Computed values

[r2SCAN] Pa₅Ni₄In in P4/m, #83: maximum phonon frequency ω_max at the Gamma point (no NAC) = 189 1/cm
[r2SCAN] SmTaO4 in P2/c: maximum phonon frequency ω_max at the Gamma point (no NAC) = 810 1/cm, wavenumber of the most intense Raman band in the 120–400 cm⁻¹ region = 275 1/cm, differential Raman cross-section per unit volume of the most intense peak between 120 and 400 cm⁻¹ = 107.6 10⁻⁹ per cm and steradian, Raman area ratio A_peak/A_total (strongest peak within 120–400 cm⁻¹ over full spectrum) = 14 %, total Raman scattering efficiency in the 120–400 cm⁻¹ range (excluding LO modes) = 282.2 10⁻⁹ per cm and steradian
[r2SCAN] Y₂Zn₁₅Ga₂ in R-3m, #166: maximum phonon frequency ω_max at the Gamma point (no NAC) = 253 1/cm, lowest optical phonon frequency = 69 1/cm, frequency of Y vibrating in phase with its periodic images = 138 1/cm
[r2SCAN] BaPd5Sb4 in I-4: maximum phonon frequency ω_max at the Gamma point (no NAC) = 212 1/cm, lowest optical phonon frequency = 34 1/cm, frequency of Ba vibrating in phase with its periodic images = 56 1/cm
[r2SCAN+U] Cu₂GaAlO₄ in P-3m1, #164: maximum phonon frequency ω_max at the Gamma point (no NAC) = 793 1/cm, fraction of the total IR intensity in the strongest line = 40 %, band strength A of the most intense infrared absorption = 1861 km/mol per formula unit, total IR intensity per unit volume = 56.05 km/mol per Å³, wavenumber of the most intense infrared absorption band = 467 1/cm
[r2SCAN] hafnon (hafnium(IV) silicate): maximum phonon frequency ω_max at the Gamma point (no NAC) = 1026 1/cm, wavenumber of the most intense Raman band in the 120–400 cm⁻¹ region = 344 1/cm, differential Raman cross-section per unit volume of the most intense peak between 120 and 400 cm⁻¹ = 56.5 10⁻⁹ per cm and steradian, Raman area ratio A_peak/A_total (strongest peak within 120–400 cm⁻¹ over full spectrum) = 27 %, total Raman scattering efficiency in the 120–400 cm⁻¹ range (excluding LO modes) = 84.0 10⁻⁹ per cm and steradian; vs experiment: highest zone-centre phonon = 1018 cm⁻¹ (Raman spectroscopy)
[r2SCAN] LiCo₂B₂ in I4/mmm, #139: maximum phonon frequency ω_max at the Gamma point (no NAC) = 604 1/cm, lowest optical phonon frequency = 264 1/cm, RMS phonon frequency = 404 1/cm
[r2SCAN+U] potassium cuprate(III) in Cmcm, #63: maximum phonon frequency ω_max at the Gamma point (no NAC) = 687 1/cm, fraction of the total IR intensity in the strongest line = 77 %, band strength A of the most intense infrared absorption = 1142 km/mol per formula unit, total IR intensity per unit volume = 21.39 km/mol per Å³, wavenumber of the most intense infrared absorption band = 619 1/cm